First-principles data

When Pt4GeSi3 [Pmc21] (+2% uniaxial strain along [010]) is calculated with r²SCAN, the computed band gap is 0.0 eV.

We ran HSE06@PBE on BaFCl [P4/nmm] and found that its computed band gap is 6.8 eV.

When CuCsI3 [P63/mmc] is calculated with HSE06, the computed band gap is 0.0 eV.

We ran LDA on CdMgTe2 [R3m] and found that its computed band gap is 1.3 eV.

In the lab, AlLaO3 (rhombohedral perovskite, R-3c) shows a band gap of 5.5 eV (single crystal, 300 K, VUV optical absorption). When cubic perovskite AlLaO3 is calculated with GW (G0W0@PBE), the computed band gap is 4.8 eV.

When an atomically thin sheet of CdBr2 is calculated with HSE06, the computed band gap is 4.4 eV.

We ran revPBE on Ge3SiO8 [P2/m] and found that its computed band gap is 2.3 eV.

We ran PBE0+D3(BJ)-ATM on AlGa2As2Sb [P3m1] (+1.5% uniaxial strain along [11-20], other dimensions held) and found that its computed band gap is 1.2 eV.